DFT results

RuIr₂Si₆ in #139 was studied in RPBE, where its DOS within ~0.2 eV of E_F equals 0.451 states/eV per atom.

Mo7RuN8 in P-3m1 (-0.5% biaxial strain in the (0001) plane) was studied in PET-OMAD-S (machine-learned potential), where its average volume per atom equals 9.7 A^3/atom.

PdNiGe₂ in #11 (biaxially strained by +1.5% in the (010) plane) was studied in PBE, where its average volume per atom equals 15.3 A^3/atom.

Within PBE+D3(BJ), Sn2PtS5Se in Cm (+1% biaxial strain in the (100) plane) is found to have a longest S bond length in the first coordination shell of 2.615 Å and a strain perpendicular to the (100) plane of -0.384 %.

Within WC, TaVSe₅ in #6 is found to have a computed band gap of 0.00 eV.

GaVCGe in P3m1 (at 1.5 GPa) was studied in LDA (remark: doubtful), where its largest atomic spin magnetic moment equals 1.528 μ_B.

Within PBEsol, FePtPdNi in #47 (under uniaxial strain of +2% in the [010] direction) is found to have a longest Pt bond length in the first coordination shell of 2.708 Å and an average transverse strain of -0.709 %.

Within PET-OMat-S+D3(BJ) (machine-learned potential), ScInAl2N4 in P4/mmm is found to have a min. optical phonon freq. at Γ (imag. as negative) of -90.13 cm⁻¹.

HfZrSi₂O₈ in #119 was studied in PBE0@PBE, where its computed direct band gap equals 7.989 eV.

Within HSE06, 2H-CuAlO₂ (biaxially strained by -1% in the (0001) plane) is found to have a computed band gap of 3.53 eV.

HfCo₆Ge₆ in #191 (biaxially strained by +2.4% in the (0001) plane) was studied in PBE, where its DOS within ~0.4 eV of E_F equals 0.707 states/eV per atom.

beta-NiH was studied in revPBE (remark: without LO-TO splitting), where its top zone-centre optical mode equals 491 cm⁻¹.

Hf₂GeSiO₈ in #82 (under uniaxial strain of +3% in the [100] direction) was studied in PBEsol, where its unit-cell parameter c equals 10.36 Å, its D_calc equals 8.038 g cm⁻³, its avg. NN distance r_NN equals 1.795 Å, its d_min(Hf–first shell) equals 2.106 Å, its longest Hf bond length in the first coordination shell equals 2.314 Å and its average transverse strain equals -0.924 %.

CdZn4Se5 in I-4m2 (-1.2% biaxial strain in the (001) plane) was studied in PET-MAD-S 1.6 (machine-learned potential), where its average volume per atom equals 23.6 A^3/atom.

WHfS₂Se₂ in #6 was studied in r²SCAN+D3(BJ), where its average distance from the Hf site to its 6 nearest neighbors equals 2.593 Å.

In experiments on K2PdCl4 (P4/mmm), the refractive index is 1.523 (at 589 nm, along c). Within LDA, K₂PdCl₄ in #123 is found to have an average electronic part of the relative permittivity of 2.862 and a directionally averaged long-wavelength refractive index of 1.692.

Within r²SCAN+rVV10, VSe₂ in #164 is found to have a magnetic moment per atom of 0.33 μB per atom.

Zn₂GeSiN₄ in #7 (+2% [001] uniaxial strain, lateral dimensions fixed) was studied in SevenNet-0 (machine-learned potential), where its strain energy E_s equals 4.080 meV atom⁻¹ and its σ_uniaxial (tensile > 0) equals 5.840 GPa.

In experiments on SiC (6H, P63mc), the hole mass is 1 m_e (p-type, Hall measurements). Within PBEsol, 27R-SiC in R3m is found to have a directionally averaged hole effective mass (harmonic mean) of 0.622 mₑ.

As measured, unstrained NaCO2 (P21/c) has a volume of 11.92 Å³/atom (295 K, diffraction). Within PET-OMAD-S (machine-learned potential), NaCO2 in P21/c (+1% uniaxial strain along [010]) is found to have an average volume per atom of 11.9 A^3/atom.

Within PBE, MnSiN₂ in #33 is found to have a largest atomic spin magnetic moment of 3.633 μ_B.

GeSn₂N₄ in #11 (under uniaxial strain of -1.5% in the [001] direction) was studied in PBEsol, where its computed direct band gap equals 0.578 eV.

Within rSCAN, In2GaP2As in P3m1 is found to have a computed direct band gap of 0.420 eV.

Gd2Au2GaP in P-6m2 (at 4 GPa) was studied in PBEsol, where its lattice parameter along the a axis equals 4.289 Å, its unit-cell parameter c equals 7.417 Å, its D_calc equals 11.37 g cm⁻³, its avg. NN distance r_NN equals 2.677 Å, its d_min(Ga–first shell) equals 2.476 Å and its longest Ga bond length in the first coordination shell equals 2.476 Å.

Al₃As₂Sb in #156 (under uniaxial strain of +0.75% in the [0001] direction) was studied in PBEsol, where its average volume per atom equals 25.1 A^3/atom.

Sr2TiNbO6 in P4/mmm (+1% biaxial strain in the (001) plane) was studied in PBEsol, where its lattice parameter along the a axis equals 4.003 Å, its unit-cell parameter c equals 7.877 Å, its D_calc equals 5.421 g cm⁻³, its avg. NN distance r_NN equals 2.130 Å, its d_min(O–first shell) equals 1.956 Å and its longest O bond length in the first coordination shell equals 2.001 Å.

Within r2SCAN, Hf2Se3Te in P-3m1 (remark: doubtful: it includes the strain energy of another functional's geometry) is found to have a heat of formation of -1.40 eV atom⁻¹.

Al₂PSb in #160 was studied in RPBE, where its average volume per atom equals 25.8 A^3/atom.

HfTi₃N₄ in #221 was studied in r2SCAN, where its average volume per atom equals 10.1 A^3/atom.

Within PBE, CaTi₂SnO₆ in #225 is found to have a conduction-band effective mass of 0.60 mₑ.

NbTa₂ReTe₈ in #156 was studied in rev-vdW-DF2, where its heat of formation equals -0.22 eV atom⁻¹.

NiTaSe₂Te₂ in #187 was studied in LDA, where its computed band gap equals 0.00 eV.